Formula, Symmetry, Case, Functional, V/N [A^3/atom], lab value
CdZrN2, No. 141, +1.5% [001] uniaxial strain, r2SCAN meta-GGA, 13, -
Cd3ZnS3Se, No. 38, -, MACE-MPA-0+D3(BJ) (machine-learned potential), 25, -
Co4Au, I4/m, no spin, DFT-LDA, 11, -
HfTi4C5, No. 166, +3% [11-20] uniaxial strain, r2SCAN meta-GGA, 11, -
LaCdIn5, No. 123, -, r2SCAN meta-GGA, 27, -
Pd3Al, No. 221, -, GGA-PBEsol, 14, -
In3GaTeSe3, No. 6, "Pm configuration, 39% heteroatomic pairs", rev-vdW-DF2, 30, -
Ge7Si4C3, R3m, -, GGA-PBEsol, 17, -
Ba5Mg, No. 65, -, PET-OMat-S (machine-learned potential), 55, -
antiperovskite Sc3InN, Pm-3m, at 6 GPa, LAK, 17, Sc3InN (Pm-3m) at ambient pressure: volume 17.60 Å³/atom (diffraction)
NbMoAuAl5, No. 25, -, PET-MAD-S 1.6 (machine-learned potential), 16, -
Nb3Ru6Ti2Al, No. 71, -, HSE06 hybrid DFT, 15, -
NaGaCr2O8, No. 12, +3.6% isotropic strain within the (100) plane, r2SCAN meta-GGA, 14, -
BiGa2AlN4, No. 82, -, HSE06 hybrid DFT, 13, -
AgFeRh4Al2, No. 123, -, GGA-PBEsol, 14, -
Ni3Pd3InSn, No. 6, +1% isotropic strain within the (010) plane, MACE-MPA-0 (machine-learned potential), 15, -
TiSiC2, No. 160, -, rSCAN, 12, -
CdGa4P4S, No. 160, +1.5% isotropic strain within the (10-10) plane, GGA-PBEsol, 21, -
Li4CrFe3O8, No. 10, -, rigid-ion Morse (force field), 9, -
Ge6Si3C, No. 160, +2.4% isotropic strain within the (0001) plane, r2SCAN meta-GGA, 21, -
ZrTiSi3, Cmmm, -, r2SCAN meta-GGA, 17, -
CdGeCl6, No. 148, -, GGA-PBEsol, 23, -
Al4BN4Sb, No. 160, at 1 gigapascals, PET-OMAD-S (machine-learned potential), 12, -
AgSbS16F6, No. 15, at 1 gigapascals, PET-OMAD-S+D3(BJ) (machine-learned potential), 19, AgSbS16F6 (C2/c) at ambient pressure: volume 21.92 Å³/atom (diffraction)